Computed values

When AlN (F-43m) is measured, a = 4.38 Å (zincblende, 298 K). When AlN (P63mc) is measured, the density is 3.23 g/cm³ (298 K). DFT (PBE) gives zincblende AlN a cell length a of 4.403 Å, a crystallographic density Dx of 3.190 g/cc, a mean NN distance of 1.906 Å and a shortest Al–X distance (X any atom) of 1.906 Å.
DFT (PBE) gives N3NbZr2 [Fmmm] a cell length a of 4.534 Å, a b of 4.536 Å, a c-axis lattice parameter of 13.63 Å, a crystallographic density Dx of 7.520 g/cc and a mean NN distance of 2.239 Å.
DFT (PBEsol) predicts that MoW [Pmm2] (uniaxial strain ε = -1.2% along [010]) has a cell length a of 4.468 Å, a b of 4.392 Å, a c-axis lattice parameter of 6.296 Å, a crystallographic density Dx of 15.04 g/cc, a mean NN distance of 2.701 Å and a d_min(W–first shell) of 2.699 Å.
PBE+U predicts that Ge3LiNiO8 [Pc] has a cell length a of 8.205 Å, a b of 5.074 Å, a c-axis lattice parameter of 11.30 Å and a β angle of the conventional unit cell of 130.0 °.
In experiments on PtSe2 (P-3m1), a = 3.728, c = 5.081 Å (Cd(OH)2 type, 293 K, X-ray powder diffraction) and the density is 9.53 g/cm³. PBE+D3(BJ) gives CdI2-type PtSe2 a cell length a of 3.771 Å, a c-axis lattice parameter of 4.818 Å, a crystallographic density Dx of 9.879 g/cc and a mean NN distance of 2.526 Å.
DFT (PBEsol) gives MnNNb [I41md] (+2% biaxial strain parallel to (001)) a cell length a of 4.219 Å, a c-axis lattice parameter of 7.758 Å, a crystallographic density Dx of 7.786 g/cc, a mean NN distance of 1.993 Å, a d_min(Nb–first shell) of 2.110 Å and a longest Nb–X distance (X = first-shell neighbor) of 2.116 Å.
DFT (PBE) gives CoFe2Pt [Amm2] (uniaxial strain ε = +3% along [001]) a cell length a of 6.973 Å, a b of 3.837 Å, a c-axis lattice parameter of 11.54 Å, a crystallographic density Dx of 11.80 g/cc, a mean NN distance of 2.534 Å and a d_min(Co–first shell) of 2.480 Å.
DFT (PBEsol) predicts that LiNaO4Ti2 [C2/m] has a cell length a of 10.60 Å, a b of 2.921 Å, a c-axis lattice parameter of 5.073 Å, a crystallographic density Dx of 4.056 g/cc, a mean NN distance of 2.078 Å and a β angle of the conventional unit cell of 98.71 °.
PBE+D3(BJ) predicts that STeW [P-6m2] (under 6 GPa pressure) has a cell length a of 3.248 Å, a c-axis lattice parameter of 12.37 Å, a crystallographic density Dx of 10.09 g/cc, a mean NN distance of 2.548 Å, a d_min(Te–first shell) of 2.676 Å and a longest Te–X distance (X = first-shell neighbor) of 2.676 Å.
DFT (PBEsol) predicts that AlGa [Cmmm] has a cell length a of 8.103 Å, a b of 11.51 Å, a c-axis lattice parameter of 2.906 Å, a crystallographic density Dx of 4.738 g/cc, a mean NN distance of 2.857 Å and a shortest Ga–X distance (X any atom) of 2.839 Å.
DFT (PBEsol) gives CdMg5O6 [C2/m] (-0.75% biaxial strain parallel to (001)) a cell length a of 15.75 Å, a b of 3.015 Å, a c-axis lattice parameter of 5.301 Å, a crystallographic density Dx of 4.610 g/cc, a mean NN distance of 2.102 Å and a d_min(Cd–first shell) of 2.246 Å.
DFT (PBEsol) predicts that Ba2F12GePb [C2/m] has a cell length a of 6.514 Å, a b of 7.465 Å, a c-axis lattice parameter of 9.955 Å, a crystallographic density Dx of 5.491 g/cc, a mean NN distance of 2.049 Å and a β angle of the conventional unit cell of 102.1 °.
r2SCAN meta-GGA predicts that KLiNb2O6 [R3m] (+0.8% biaxial strain parallel to (0001)) has a cell length a of 5.803 Å, a crystallographic density Dx of 3.454 g/cc, a mean NN distance of 1.929 Å, a d_min(O–first shell) of 1.797 Å, a longest O–X distance (X = first-shell neighbor) of 1.833 Å and an out-of-plane strain normal to (0001) of -0.230 %.
In the lab, HfO3Sr (perovskite) shows a density of 7.74 g/cm³ (from unit-cell volume). DFT (PBE) gives tetragonal HfO3Sr a cell length a of 5.790 Å, a c-axis lattice parameter of 8.349 Å, a crystallographic density Dx of 7.455 g/cc and a mean NN distance of 2.199 Å.
PBE+D3(BJ) gives AuCl4Ga [C2/m] (under 3 GPa pressure) a cell length a of 11.69 Å, a b of 3.525 Å, a c-axis lattice parameter of 6.890 Å, a crystallographic density Dx of 5.234 g/cc and a mean first-shell distance at the Cl site of 2.394 Å.
r2SCAN meta-GGA predicts that NbO5V [Pmn21] has a cell length a of 3.701 Å, a b of 4.005 Å, a c-axis lattice parameter of 12.35 Å, a crystallographic density Dx of 4.062 g/cc, a mean NN distance of 1.767 Å and a d_min(Nb–first shell) of 1.773 Å.
PBE+D3(BJ) gives HfSSe [P2/m] a cell length a of 5.958 Å, a b of 3.654 Å, a c-axis lattice parameter of 6.322 Å, a crystallographic density Dx of 6.989 g/cc, a mean NN distance of 2.580 Å and a β angle of the conventional unit cell of 91.18 °.
DFT (PBE) gives ScGaAlN3 [Imm2] (-1% biaxial strain in the (001) plane) a cell length a of 2.996 Å, a b of 4.343 Å, a c-axis lattice parameter of 9.080 Å, a crystallographic density Dx of 5.162 g/cc, a mean NN distance of 2.075 Å and a d_min(Ga–first shell) of 2.062 Å.
Experimentally, unstrained Al2MgO4 (spinel, Fd-3m) has a density of 3.58 g/cm³. DFT (PBE) gives Al2MgO4 [Imma] (-1.2% biaxial strain parallel to (010)) a cell length a of 5.640 Å, a b of 5.817 Å, a c-axis lattice parameter of 8.024 Å, a crystallographic density Dx of 3.589 g/cc, a mean NN distance of 1.849 Å and a d_min(O–first shell) of 1.790 Å.
DFT (PBE) gives Al2GaN3 [P63mc] a cell length a of 3.159 Å, a c-axis lattice parameter of 15.32 Å, a crystallographic density Dx of 4.158 g/cc, a mean NN distance of 1.917 Å, a d_min(N–first shell) of 1.911 Å and a longest N–X distance (X = first-shell neighbor) of 1.988 Å.
DFT (PBEsol) predicts that S4SnV [Cmmm] (under 0.5 GPa pressure) has a cell length a of 8.026 Å, a b of 8.049 Å, a c-axis lattice parameter of 3.731 Å, a crystallographic density Dx of 4.105 g/cc, a mean NN distance of 2.374 Å and a d_min(S–first shell) of 2.339 Å.
DFT (PBEsol) predicts that GaInO6Y2 [P-6m2] (uniaxial strain ε = +1% along [1-100]) has a cell length a of 3.614 Å, a c-axis lattice parameter of 11.76 Å, a crystallographic density Dx of 5.758 g/cc, a mean NN distance of 2.059 Å, a d_min(Y–first shell) of 2.275 Å and a longest Y–X distance (X = first-shell neighbor) of 2.307 Å.
When Ag (Fm-3m) is measured, a = 4.078 Å (fcc, 293 K) and the density is 10.5 g/cm³ (pure). DFT (PBE) gives Ag [Fm-3m] a cell length a of 4.147 Å, a crystallographic density Dx of 10.04 g/cc, a mean NN distance of 2.933 Å, a d_min(Ag–first shell) of 2.933 Å and a longest Ag–X distance (X = first-shell neighbor) of 2.933 Å.
When AsGa (P63mc) is measured, a = 3.989, c = 6.564 Å (powder). When AsGa (cubic, F-43m) is measured, the density is 5307 kg/m³ (single crystal). DFT (PBEsol) gives wurtzite AsGa a cell length a of 4.011 Å, a c-axis lattice parameter of 6.610 Å, a crystallographic density Dx of 5.218 g/cc and a mean NN distance of 2.461 Å.
DFT (PBE) gives CoNi2RuSi8 [P4mm] (-0.5% biaxial strain parallel to (001)) a cell length a of 3.816 Å, a c-axis lattice parameter of 11.19 Å, a crystallographic density Dx of 5.117 g/cc, a mean NN distance of 2.336 Å, a d_min(Si–first shell) of 2.293 Å and a longest Si–X distance (X = first-shell neighbor) of 3.074 Å.
DFT (PBE) gives C3Fe15Ga2Tb2 [R-3m] a cell length a of 8.669 Å and a c-axis lattice parameter of 12.57 Å.
DFT (PBEsol) gives MoO12W3 [P4mm] (under 4 GPa pressure) a cell length a of 7.455 Å, a c-axis lattice parameter of 3.906 Å, a crystallographic density Dx of 6.421 g/cc, a longest Mo–X distance (X = first-shell neighbor) of 1.880 Å and a volumetric change of -2.395 %.
DFT (PBEsol) predicts that CGe4Si5 [Imm2] has a cell length a of 3.732 Å, a b of 18.83 Å, a c-axis lattice parameter of 5.266 Å, a crystallographic density Dx of 3.975 g/cc, a mean NN distance of 2.201 Å and a d_min(Si–first shell) of 1.910 Å.
DFT (PBE) predicts that a 2D sheet of BiSb3Te6 has a cell length a of 4.329 Å, a b of 7.511 Å, a mean NN distance of 3.037 Å and a thickness t measured between outermost atomic centres of 7.468 Å.
In the lab, unstrained Si3Ta5 (hexagonal, P63/mcm) shows a = 7.459, c = 5.215 Å (stabilized by carbon, nitrogen and boron) and a density of 13.06 g/cm³ (theoretical density). DFT (PBE) predicts that hexagonal Si3Ta5 [P63/mcm] (-1% biaxial strain parallel to (0001)) has a cell length a of 7.450 Å, a c-axis lattice parameter of 5.307 Å, a crystallographic density Dx of 12.88 g/cc, a mean NN distance of 2.596 Å, a d_min(Si–first shell) of 2.580 Å and a longest Si–X distance (X = first-shell neighbor) of 3.070 Å.
DFT (PBE) gives Zn4TeSe3 [P-43m] (at 8 GPa) a cell length a of 5.629 Å, a crystallographic density Dx of 5.829 g/cc, a mean NN distance of 2.423 Å, a d_min(Te–first shell) of 2.529 Å, a longest Te–X distance (X = first-shell neighbor) of 2.529 Å and a volumetric change of -10.98 %.
r2SCAN meta-GGA gives Au2Ga2SeTe3 [Pmm2] (under 4.5 GPa pressure) a cell length a of 3.956 Å, a b of 5.623 Å, a c-axis lattice parameter of 7.945 Å, a crystallographic density Dx of 9.350 g/cc, a mean NN distance of 2.754 Å and an average Au-site bond length (6 nearest neighbors) of 2.832 Å.